Simulation summary

| compound | space group | system | expt. | theory | result |
|---|---|---|---|---|---|
| Sr2BiI | R-3m | - | - | HSE06 hybrid DFT | computed minimum direct band gap 1.58 eV |
| bixbyite La₂O₃ | - | - | density 5.898 g/cm³ (cubic); La2O3 (C-form, Ia-3): optical gap 5.6 eV (film, onset of strong absorption, UV absorption edge) | HSE06 hybrid DFT | computed minimum direct band gap 5.12 eV; mass per unit volume 5.93 g/cc; energy relative to competing phases -484 meV atom⁻¹ |
| CaPb₂CdTe₂O₁₂ | P-3 | - | - | HSE06 hybrid DFT | computed minimum direct band gap 2.93 eV; computed band gap including spin-orbit coupling 2.81 eV |
| InNbO3 | P21/c | - | - | HSE06 hybrid DFT | computed minimum direct band gap 1.01 eV; computed band gap including spin-orbit coupling 0.85 eV |
| Zn(IO₃)₂ | P2₁ | - | band gap 3.9 eV (powder, optical absorption edge); Zn(IO3)2 (phase not stated): density 5.063 g/cm³ (278 K) | PBE0 | computed minimum direct band gap 5.70 eV; computed band gap including spin-orbit coupling 5.61 eV; mass per unit volume 5.00 g/cc; energy relative to competing phases -91 meV atom⁻¹ |
| Sn2(BF4)F3 | P3m1 | no spin | - | r²SCAN+rVV10 | computed minimum direct band gap 4.79 eV |
| MgZnPtO₄ | Imma | - | - | HSE06 hybrid DFT | computed minimum direct band gap 2.73 eV; computed band gap including spin-orbit coupling 2.79 eV; mass per unit volume 7.54 g/cc; energy relative to competing phases -26 meV atom⁻¹ |
| TcB6O12 | P-1 | - | - | HSE06 hybrid DFT | computed minimum direct band gap 1.57 eV; computed band gap including spin-orbit coupling 1.55 eV |
| Bi₂MgO₆ | P-31m | - | Bi2MgO6 (P42/mnm): band gap 1.8 eV (powder, optical band gap); Bi2MgO6 (trirutile, P42/mnm): band gap 1.66 eV (powder, UV-Vis diffuse reflectance) | HSE06 hybrid DFT | computed minimum direct band gap 2.92 eV; computed band gap including spin-orbit coupling 2.81 eV; mass per unit volume 5.96 g/cc; energy relative to competing phases 213 meV atom⁻¹ |
| Ti₃O₃(AsO₄)₂ | C2/c | - | - | HSE06 hybrid DFT | computed minimum direct band gap 4.89 eV; computed band gap including spin-orbit coupling 4.88 eV; mass per unit volume 2.78 g/cc; energy relative to competing phases 28 meV atom⁻¹ |
| Li₃PaS₄ | P2/c | - | - | HSE06 hybrid DFT | computed minimum direct band gap 2.83 eV; computed band gap including spin-orbit coupling 2.68 eV |
| AlTaO4 | C2/m | - | - | HSE06 hybrid DFT | computed minimum direct band gap 6.12 eV |